Calculated properties

1. cubic LaAlO3 (Pm-3m), +3% uniaxial strain along [110]: PBE cell volume per atom 11 Å³/atom [measured: unstrained LaAlO3 (Pm-3m): volume = 11.08 Å³/atom (diffraction)]